At the r2SCAN+rVV10 level, trigonal TlCu4Br5 (P3m1) shows a bulk modulus K of 42 GPa. According to PBEsol+DMFT at 600 K, rhombohedral Ca2CrRuO6 (R-3) (double counting: following, kelvin: 600) has a proportion of states on the magnetic ions at the poorer edge of the DMFT band gap, defined as 0 if the gap is absent or set by a broad band of 41 %. According to r2SCAN+U+rVV10, orthorhombic vanadium tetrafluoride (Cmme) has a ΔHf of -2.94 eV per atom. In experiments on VF4 (hexagonal), the formation enthalpy is -1403.3 kJ/mol, or -2.9088 eV/atom (298 K). According to r2SCAN+rVV10, cubic KCaBi (F-43m) has a ΔHf of -0.73 eV per atom. At the r2SCAN+rVV10 level, monoclinic LuBiSe3 (P2_1/m) shows an atomic volume of 28.9 Å³/atom. According to r2SCAN+U, hexagonal FeV3O9 (P6_3/m) has a largest atom-resolved magnetic moment of 4.02 μ_B, a volume magnetization μ0M of 0.00 T and a FM stabilisation energy against the most favourable competing order of -1 meV per magnetic atom. According to r²SCAN, trigonal magnesium pyrovanadate (P-31m) has a magnetic moment of 0.00 μB per atom. At the HSE level, RbSc(SeO3)2 (P63mc) shows a calculated energy band gap of 5.93 eV. As measured, it has an optical gap of 4.9 eV (298 K, UV-vis diffuse reflectance). According to DD-r2SCANH with spin-orbit coupling, monoclinic thorium selenite (C2/c) has a lowest direct band-to-band transition energy minus band gap in DD-r2SCANH of 0.02 eV. According to r²SCAN, matlockite-type SrClF (P4/nmm) has an atomic volume of 19.8 Å³/atom. When it is measured, the volume is 19.74 Å³/atom (diffraction). At the r2SCAN+U+rVV10 level, monoclinic WHICl (P2_1/m) shows an atomic volume of 25.1 Å³/atom. At the HSE level, trigonal Bi2GaTe3Cl3 (P31m) shows a calculated energy band gap of 2.06 eV. According to HSEsol, rhombohedral Hg2WSe2 (R3m) has a calculated direct band gap of 0.92 eV, a crystal density of 10.95 g/cm^3 and a decomposition energy ΔEd (compound minus competing phases) of 40 meV atom⁻¹. At the LAK level, hexagonal rubidium phosphide (P6_3/mmc) shows a ΔHf of -0.28 eV per atom. According to r²SCAN, tetragonal LaAlSiH (I4_1md) has a magnetic moment of 0.00 μB per atom. At the r2SCAN+rVV10 level, AuCl (P21/m) shows a magnetic moment of 0.00 μB per atom. At the r2SCAN+U level, triclinic Co2F7 (P-1) shows a crystal density of 3.91 g/cm^3 and a decomposition energy ΔEd (compound minus competing phases) of 51 meV atom⁻¹. At the r2SCAN+rVV10 level, tetragonal europium(II) sulfate (I-4) shows a ΔHf of -2.33 eV per atom. According to r2SCAN+rVV10, tetragonal strontium molybdate has a shear modulus of 37 GPa and a tensile modulus of 96 GPa. In experiments on it, the shear modulus is 33 GPa and the Young's modulus is 87 GPa. At the r²SCAN level, cubic Pd3H4 (P-43m) shows a crystal density of 7.98 g/cm^3, a decomposition energy ΔEd (compound minus competing phases) of 105 meV atom⁻¹ and a total DOS at the Fermi energy of 0.06 per eV per atom. According to r2SCAN+D3, tetragonal CsRbAu2Cl6 (I-4m2) has a magnetic moment of 0.00 μB per atom. According to r2SCAN+rVV10, hexagonal BaCdOSe (P6_3mc) has a magnetic moment of 0.00 μB per atom. At the HSE level, cubic RbPdCrF6 (F-43m) shows a calculated energy band gap of 3.50 eV. At the HSE06 with spin-orbit coupling level, half-Heusler LaPdBi shows a HSE06+SOC band gap of 0.24 eV and an E_inv (HSE06, negative for inverted bands) of 0.76 eV. At the HSE level, Rb3Sb7 (R-3) shows a calculated direct band gap of 1.34 eV. At the r²SCAN level, hexagonal Rb2Sr2Ir2O9 (P-6m2) shows a crystal density of 6.04 g/cm^3, a decomposition energy ΔEd (compound minus competing phases) of 13 meV atom⁻¹ and a cohesive energy (E_coh) of 4.67 eV per atom. At the r2SCAN+D4 level, orthorhombic SbHCl2 (Pnma) shows a magnetic moment of 0.00 μB per atom. At the rev-vdW-DF2 level, rhombohedral Al2SbAsO6 (R3) shows a ΔHf of -2.28 eV per atom. According to r2SCAN+rVV10, NaFeCl4 (Cmcm) has a ΔHf of -1.49 eV per atom. According to r²SCAN, monoclinic Sr2GaGeN (P2_1/m) has a ΔHf of -0.81 eV per atom. At the PBE+U level, Co3V2O8 (R-3m) shows an atomic volume of 11.4 Å³/atom. In the lab, Co3V2O8 (Cmce) shows a volume of 11.07 Å³/atom (diffraction). According to r²SCAN, tetragonal Mn3Ni3SbAs2 (I-4m2) has a largest atom-resolved magnetic moment of 3.85 μ_B, a volume magnetization μ0M of 1.01 T, an unsigned degree of spin polarisation at EF of 72 % and a FM stabilisation energy against the most favourable competing order of 148 meV per magnetic atom.